First-principles data

According to r2SCAN+U, Li2CaCr2F8 in P422 has an average volume per atom of 11.8 Å^3/atom. At the HSE level, Ca(BH$_{4}$)$_{2}$ in P4$_{2}$/m shows an average volume per atom of 9.3 Å^3/atom. According to r²SCAN, K$_{2}$NiF$_{6}$ in Fm$\bar{3}$m has an average volume per atom of 14.4 Å^3/atom. According to HSE, SnO$_{2}$ in Cmmm has an average volume per atom of 13.0 Å^3/atom. Measurements on SnO2 (P42/mnm) find a volume of 11.91 Å³/atom (diffraction). At the r2SCAN+U level, Ba2TiSiO6 in P21/m shows an average volume per atom of 17.0 Å^3/atom. According to r²SCAN, Ca2BN2(N3) in P4/mmm has an average volume per atom of 13.9 Å^3/atom. At the r2SCAN+U+rVV10 level, Cs$_{2}$MnFeCl$_{6}$ in P$\bar{3}$m1 shows an average volume per atom of 27.2 Å^3/atom. At the r²SCAN level, Cs$_{2}$KBi in F$\bar{4}$3m shows an average volume per atom of 47.1 Å^3/atom. According to GGA-PBE, Cr$_{4}$SiS$_{8}$ in F$\bar{4}$3m has an average volume per atom of 15.9 Å^3/atom. According to r²SCAN, GaPO$_{4}$ in P1 has an average volume per atom of 16.7 Å^3/atom. Measurements on GaPO4 (P3121) find a volume of 12.74 Å³/atom (293 K, diffraction). At the r²SCAN level, Ni2Ge in Pnma (no spin) shows an average volume per atom of 11.6 Å^3/atom. At the r2SCAN+rVV10 level, Rb$_{2}$Tl$_{2}$In in Fmm2 shows an average volume per atom of 38.0 Å^3/atom. According to r2SCAN+D4, CH$_{3}$SBr in P2$_{1}$ has an average volume per atom of 15.2 Å^3/atom. According to r2SCAN+U, CeGeO$_{4}$ in I4$_{1}$/a has an average volume per atom of 12.1 Å^3/atom. According to r2SCAN+U, LiCrVO$_{4}$ in Imma has an average volume per atom of 10.1 Å^3/atom. According to GGA-PBE, Fe$_{2}$Se$_{3}$ in Pmmn has an average volume per atom of 25.3 Å^3/atom. At the r²SCAN level, Hf$_{3}$Ta$_{2}$Ir$_{3}$ in P6$_{3}$/mcm shows an average volume per atom of 18.1 Å^3/atom. At the r²SCAN level, K$_{2}$S$_{2}$O$_{7}$ in Imm2 shows an average volume per atom of 16.3 Å^3/atom. Experiment gives K2S2O7 (C2/c) a volume of 14.95 Å³/atom (diffraction). According to r2SCAN+U+rVV10, Rb$_{2}$MnPdCl$_{6}$ in P4/mmm has an average volume per atom of 24.7 Å^3/atom. At the r2SCAN+rVV10 level, Fr$_{4}$CsAgBi$_{2}$ in R$\bar{3}$m shows an average volume per atom of 48.5 Å^3/atom. At the HSE level, CsSrThF$_{7}$ in Imm2 shows an average volume per atom of 20.0 Å^3/atom. According to r²SCAN, Ba2TmPaO6 in Fm-3m has an average volume per atom of 16.7 Å^3/atom. At the r2SCAN+rVV10 level, K$_{3}$Ac$_{2}$Te$_{4}$I in P2$_{1}$/m shows an average volume per atom of 49.3 Å^3/atom. According to r²SCAN, EuF$_{2}$ in P6$_{3}$/mmc has an average volume per atom of 13.9 Å^3/atom. In the lab, EuF2 (Fm-3m) shows a volume of 16.23 Å³/atom (diffraction). At the GGA-PBE level, half-Heusler LiMgP shows an average volume per atom of 18.1 Å^3/atom. According to r2SCAN+rVV10, Cu2SnBr6 in C2 has an average volume per atom of 26.8 Å^3/atom. According to r²SCAN, Na$_{2}$CuAlAs$_{2}$ in P$\bar{4}$m2 has an average volume per atom of 19.2 Å^3/atom. At the r²SCAN level, CsCuSe$_{4}$ in P2$_{1}$ shows an average volume per atom of 31.3 Å^3/atom. According to r2SCAN+rVV10, LuZr$_{5}$CdIn in P4/mmm has an average volume per atom of 22.5 Å^3/atom. According to GGA-PBE, CaTbMg$_{2}$ in Fm$\bar{3}$m has an average volume per atom of 29.2 Å^3/atom. At the r²SCAN level, LiHf$_{2}$AsS$_{3}$ in P2$_{1}$/m shows an average volume per atom of 21.6 Å^3/atom. At the r2SCAN0 level, KTaF$_{6}$ in R$\bar{3}$ shows an average volume per atom of 14.9 Å^3/atom.